[HSE06@PBE] InGa5N6 [Cm], -2% biaxial strain in the (001) plane: calculated direct band gap = 2.309 eV
[DFT-HSE06] Hf2PbBaO6 [Pmm2]: calculated direct band gap = 5.041 eV
[HSE06@PBE] AlB3N4 [Pmm2], at 3 GPa: calculated direct band gap = 4.307 eV
[DFT-PBE] scheelite NbLaO4, +1.5% biaxial strain in the (001) plane: calculated direct band gap = 4.096 eV; vs experimental value: unstrained NbLaO4 (monoclinic fergusonite, C2/c): band gap = 4.35 eV (powder, UV-vis diffuse reflectance)
[LAK] Cd3ZnS2Se2 [I4/mmm] (remark: doubtful: the gap is so narrow that the bands may be crossed or inverted): calculated direct band gap = 1.227 eV
[GW (G₀W₀@PBE)] NbYBa2O6 [Fm-3m], +1.5% biaxial strain in the (110) plane: calculated direct band gap = 4.233 eV; vs experimental value: unstrained NbYBa2O6 (Fm-3m): band gap = 3.8 eV (powder, diffuse reflectance)
[AM05] AgLiF2 [Cm], -1.6% uniaxial strain along [100]: calculated direct band gap = 1.150 eV
[HSE06@PBE] GeSb2Se2Te2, freestanding sheet, +1.5% uniaxial strain along a shortest lattice vector, other dimensions held: calculated direct band gap = 0.987 eV
[PBE0@PBE] InLiO2 [P-6m2], at 4 GPa, started as P3m1: calculated direct band gap = 3.247 eV
[DFT-r2SCAN] SiPH6F, freestanding sheet: calculated direct band gap = 5.731 eV
[HSE06@PBE] ordered Ga0.5Al0.5N [R-3m], at 6 GPa: calculated direct band gap = 4.402 eV
[GW (G₀W₀@PBE)] ordered Cd0.5Zn0.5SnO3 [R3]: calculated direct band gap = 2.668 eV